DFT results

According to HSE06, triclinic Ba$_{3}$(BO$_{3}$)Br$_{3}$ [#2] has a calculated minimum direct band gap of 5.54 eV and a calculated band-gap energy (incl. SOC) of 5.50 eV.
According to HSE06, monoclinic K$_{4}$Ti$_{2}$(O$_{2}$)$_{2}$F$_{8}$·H$_{2}$O [#15] has a calculated minimum direct band gap of 4.67 eV and a calculated band-gap energy (incl. SOC) of 4.67 eV.
According to r2SCAN+rVV10, K2NpPuTe4 [P2/m] has a calculated minimum direct band gap of 0.80 eV.
At the HSE06 level, rhombohedral Cs$_{3}$Rh$_{2}$O$_{6}$ [#148] shows a calculated minimum direct band gap of 0.43 eV.
At the HSE06 level, monoclinic RaLaZnRuO$_{6}$ [#8] shows a calculated minimum direct band gap of 2.62 eV.
According to HSE06, AgMgPO4 [P-1] has a calculated minimum direct band gap of 3.67 eV and a calculated band-gap energy (incl. SOC) of 3.57 eV.
At the HSE06 level, monoclinic AuSBr [#14] shows a calculated minimum direct band gap of 1.97 eV, a calculated band-gap energy (incl. SOC) of 1.87 eV and a calculated smallest direct gap including spin–orbit coupling (SOC) of 1.95 eV.
At the HSE06 level, C11H16N2O2SiW [P-1] shows a calculated minimum direct band gap of 3.10 eV, a calculated band-gap energy (incl. SOC) of 3.06 eV and a calculated smallest direct gap including spin–orbit coupling (SOC) of 3.08 eV.
At the GW (G₀W₀@HSE06) level, chalcopyrite CdGeAs$_{2}$ shows a calculated minimum direct band gap of 0.62 eV, a quasiparticle residue at the top of the valence band of 0.76, a quasiparticle residue at the bottom of the conduction band of 0.77, a calculated band-gap energy (incl. SOC) of 0.58 eV and a calculated smallest direct gap including spin–orbit coupling (SOC) of 0.58 eV. In the lab, CdGeAs2 (I-42d) shows a band gap of 0.53 eV and a band gap of 0.57 eV.
According to HSE06, monoclinic In$_{2}$CrZr$_{2}$S$_{6}$ [#12] has a calculated minimum direct band gap of 1.02 eV.
According to HSE06, rhombohedral KLiTlBi [#160] has a calculated minimum direct band gap of 1.22 eV and a calculated band-gap energy (incl. SOC) of 0.00 eV.
According to r2SCAN+U, tetragonal CoGaCrO$_{4}$ [#91] has a calculated minimum direct band gap of 3.08 eV.
At the HSE06 level, BiNiSc2O6 [R3] shows a calculated minimum direct band gap of 1.21 eV and a calculated band-gap energy (incl. SOC) of 1.07 eV.
According to HSE06, cubic Sr$_{6}$HfO$_{8}$ [#225] has a calculated minimum direct band gap of 5.12 eV, a calculated band-gap energy (incl. SOC) of 5.08 eV and a calculated smallest direct gap including spin–orbit coupling (SOC) of 5.08 eV.
At the HSE06 level, RbPBr3 [P-1] shows a calculated minimum direct band gap of 3.47 eV and a calculated band-gap energy (incl. SOC) of 3.22 eV.
According to HSE06, monoclinic Na$_{3}$Ni(CO$_{3}$)(PO$_{4}$) [#11] has a calculated minimum direct band gap of 5.63 eV.
At the HSE06 level, monoclinic Ba$_{2}$GaGeP [#11] shows a calculated minimum direct band gap of 0.63 eV, a calculated band-gap energy (incl. SOC) of 0.36 eV and a calculated smallest direct gap including spin–orbit coupling (SOC) of 0.65 eV.
According to HSE06, rhombohedral HfV$_{2}$MoO$_{6}$ [#146] has a calculated minimum direct band gap of 2.07 eV.
According to HSE06, orthorhombic FeP$_{4}$O$_{12}$ [#62] has a calculated minimum direct band gap of 2.69 eV.
According to HSE06, tetragonal BaMg$_{2}$Hf$_{2}$O$_{7}$ [#139] has a calculated minimum direct band gap of 5.67 eV, a calculated band-gap energy (incl. SOC) of 5.20 eV and a calculated smallest direct gap including spin–orbit coupling (SOC) of 5.56 eV.
According to HSE06, Li2Ag2MgF6 [C2/m] has a calculated minimum direct band gap of 4.30 eV and a calculated band-gap energy (incl. SOC) of 4.06 eV.
At the HSE06 level, Na3Sc(BO3)2 [P21/c] shows a calculated minimum direct band gap of 5.56 eV and a calculated band-gap energy (incl. SOC) of 5.56 eV.
At the HSE06 level, Cu2PdF6 [C2/c] shows a calculated minimum direct band gap of 2.94 eV.
According to GW (G₀W₀@r2SCAN), hexagonal Sr(OH)Cl [#186] has a calculated minimum direct band gap of 8.13 eV, a quasiparticle residue at the top of the valence band of 0.79, a quasiparticle residue at the bottom of the conduction band of 0.87, a calculated band-gap energy (incl. SOC) of 8.11 eV and a calculated smallest direct gap including spin–orbit coupling (SOC) of 8.11 eV.
At the HSE06 level, tetragonal Y$_{2}$Pd$_{2}$O$_{5}$ [#84] shows a calculated minimum direct band gap of 3.16 eV and a calculated band-gap energy (incl. SOC) of 2.98 eV.
According to HSE06, monoclinic ordered Ba$_{0.5}$Ca$_{0.5}$I$_{2}$ [#10] has a calculated minimum direct band gap of 4.21 eV, a calculated band-gap energy (incl. SOC) of 3.95 eV and a calculated smallest direct gap including spin–orbit coupling (SOC) of 3.95 eV.
At the HSE06 level, orthorhombic CsYCdSe$_{3}$ [#63] shows a calculated minimum direct band gap of 3.14 eV, a calculated band-gap energy (incl. SOC) of 3.02 eV and a calculated smallest direct gap including spin–orbit coupling (SOC) of 3.02 eV. In the lab, it shows an optical gap of 2.54 eV (for light along the 11.1 Å axis, at an unstated temperature, by optical absorption, on a single crystal).
According to HSE06, triclinic MgCr$_{3}$(SO$_{4}$)$_{3}$(SeO$_{4}$)$_{3}$ [#1] has a calculated minimum direct band gap of 1.50 eV.
According to HSE06, half-Heusler TmPtSb (remark: 4f levels left out) has a calculated minimum direct band gap of 0.61 eV.
According to HSE06, monoclinic Pr$_{3}$GeO$_{5}$(PO$_{4}$) [#14] (remark: 4f levels left out) has a calculated minimum direct band gap of 6.56 eV.
According to HSE06, Rb2USe2S2 [Immm] has a calculated minimum direct band gap of 1.29 eV, a calculated band-gap energy (incl. SOC) of 0.94 eV and a calculated smallest direct gap including spin–orbit coupling (SOC) of 1.05 eV.
At the GW (G₀W₀@HSE06) level, La3SbN2 [Pmmn] shows a calculated minimum direct band gap of 0.37 eV, a quasiparticle residue at the top of the valence band of 0.75, a quasiparticle residue at the bottom of the conduction band of 0.76, a calculated band-gap energy (incl. SOC) of 0.39 eV and a calculated smallest direct gap including spin–orbit coupling (SOC) of 0.39 eV.